Calculated properties

## alpha-MoB2 [P6/mmm], +1.5% biaxial strain in the (11-20) plane
PBEsol+DMFT results
largest lasting moment of a d shell in the paramagnet: 0.156 μB
largest instantaneous moment of a d shell: 1.749 μB
mass enhancement of the quasiparticles: 1.143

## K2P2Rb2Zn [R-3m]
PBEsol results
remark: doubtful
mean electronic relative permittivity: 4.817
long-wavelength refractive index (mean over directions): 2.195

## zircon-type ytterbium arsenate, ε = +3% along [001], all other strain components zero
MS0 results
remark: doubtful
hole mass (harmonic mean over directions): 2.775 m_e

## chalcopyrite cadmium silicon arsenide, pressurized to 2 GPa
r2SCAN results
calculated band gap: 1.28 eV
lab value: CdSiAs2 (chalcopyrite, I-42d) at ambient pressure: band gap = 1.55 eV (at Γ)

## tungsten tetraboride [Immm], [100]–[010] shear strain: +2.25%
HISS+SOC results
density of states within about 0.2 eV of the Fermi level: 0.055 states/eV per atom
energy relative to the unstrained cell: 4.232 meV/atom
shear stress: 7.334 GPa

## IrLaO6Sb [P312], (0001) plane strained biaxially by -3%
LDA (VWN) results
density of states within about 0.2 eV of the Fermi level: 0.641 states/eV per atom
spin polarisation near the Fermi level: -65.42 %
largest spin moment on one atom: 0.499 μB

## InTi5 [Cmmm], +1.5% uniaxial deformation along [010]
r2SCAN results
lattice constant a: 4.130 Å
lattice constant b: 12.73 Å
lattice constant c: 4.077 Å
density: 5.486 g/cm³
mean distance to the nearest neighbour: 2.867 Å
shortest distance from In to its first shell of neighbours: 2.902 Å

## PoZr [P6_3/mmc], +1% uniaxial deformation along [1-100]
LDA results
remark: without LO-TO splitting
highest zone-center phonon: 174 cm⁻¹

## NbV2W9 [Immm], [010]–[001] shear strain: +5.4%
r2SCAN results
mean distance to the nearest neighbour: 2.637 Å
shortest distance from W to its first shell of neighbours: 2.622 Å
longest distance from W to its first shell of neighbours: 3.211 Å

## In3Ga5Sb5As3 [Pmm2]
vdW-DF2 results
formation energy: -0.18 eV per atom

## CS2 [Pbcn], at 0.5 GPa
rVV10 results
hole mass (harmonic mean over directions): 0.927 m_e

## Ca2BiI [R-3m]
r2SCAN results
bulk modulus: 26 GPa

## N2TiV [R-3m], (0001) plane strained biaxially by -0.75%
PBEsol+DMFT results
largest lasting moment of a d shell in the paramagnet: 0.654 μB
largest instantaneous moment of a d shell: 1.893 μB
mass enhancement of the quasiparticles: 1.682

## Mn5Au [P-62m]
PBEsol results
remark: doubtful: two programs disagree under PBEsol
elastic constant C33: 474.9 GPa

## Co4Fe3Ge2 [P-3m1]
LDA results
remark: doubtful: it includes the strain energy of another functional's geometry
formation energy: -0.15 eV per atom

## AgCuSc2Te4 [Ima2]
r2SCAN results
formation energy: -0.91 eV per atom

## BiTiZr2 [Cmcm]
PET-MAD-S 1.6 (machine-learned potential) results
remark: doubtful: it relaxed to a cell whose proportions differ from the given one's by over 8%
lowest optical phonon at the zone centre (negative if imaginary): 43.52 cm⁻¹

## Mg2MnN4Zr [P2/m]
SevenNet-0 (machine-learned potential) results
volume: 10.6 Å³ per atom

## Ge2N8Si3Zr [Pm]
PBEsol results
remark: doubtful
hole mass (harmonic mean over directions): 1.389 m_e

## BrCl6K [C2/m], [100]–[010] shear strain: +4.5%
HSE06 results
remark: doubtful: the step to a band edge, which was taken from another method's bands, may not hold here
calculated smallest direct gap: 3.112 eV

## CoZn5Zr [P4/mmm]
r2SCAN results
lattice constant a: 4.182 Å
lattice constant c: 6.239 Å
density: 7.259 g/cm³
mean distance to the nearest neighbour: 2.542 Å
shortest distance from Co to its first shell of neighbours: 2.438 Å
longest distance from Co to its first shell of neighbours: 2.438 Å

## MoTiV4 [F-43m]
HSE06 results
lowest optical phonon at the zone centre (negative if imaginary): 50.90 cm⁻¹

## ClRuTe [P-1], 62% unlike-species pairs, P-1 ordering
r2SCAN+rVV10 results
remark: doubtful: the gap is so narrow that the bands may be inverted
hole mass (harmonic mean over directions): 0.934 m_e

## AgAlCo [P3m1]
EAM (force field) results
volume: 15.0 Å³ per atom

## Ag3Al4Ir6Rh3 [Cm]
MACE-MPA-0 (machine-learned potential) results
formation energy: -0.19 eV per atom

## HfRu2Ti2V2Zr [P-4m2]
PET-OMat-S (machine-learned potential) results
volume: 16.6 Å³ per atom

## CSi3 [Pmmn]
PBEsol results
density of states within about 0.2 eV of the Fermi level: 0.136 states/eV per atom

## CoInS2 [R-3m]
MACE-MPA-0 (machine-learned potential) results
volume: 19.3 Å³ per atom

## NpO5S, 2D form
PBEsol results
remark: doubtful
work function: 6.30 eV

## Mn2AlB2 MAB phase [Cmmm], -2.4% biaxial strain in the (100) plane
HSE06 results
volume: 8.5 Å³ per atom
lab value: unstrained Mn2AlB2 (Cmmm): volume = 9.35 Å³/atom (diffraction)

## BCHf4 [I4_1md]
LDA results
calculated band gap: 0.00 eV

## CoFeTiV [F-43m], (001) plane strained biaxially by +0.8%
PBEsol results
volume: 12.2 Å³ per atom